First-principles data

Calculations on tetragonal spinel ZnV2O4 with hybrid DFT (HSE06) yield a density of states within about 0.4 eV of the Fermi level of 0.000 states/eV per atom and a largest spin moment on one atom of 1.634 μB. In experiments on ZnV2O4 (I41/amd), the ordered moment is 0.65 μB (for V, 1.8 K, neutron powder diffraction).
With BEEF-vdW, we obtain for the neutral O interstitial in PtSTe (space group C2/m, No. 12) (periodic cell with 36 atoms) a density of states within about 0.4 eV of the Fermi level of 0.251 states/eV per atom.
With HSE06+D3(BJ), we obtain for a neutral Se vacancy (site 5 of 7) in Hf3ZrSe7Te (space group P3m1, No. 156) (periodic cell with 36 atoms) a density of states within about 0.4 eV of the Fermi level of 0.249 states/eV per atom.
With HSE12s, we obtain for Sr3PtGa3Ge2 (space group P31m, No. 157) a density of states within about 0.4 eV of the Fermi level of 0.340 states/eV per atom.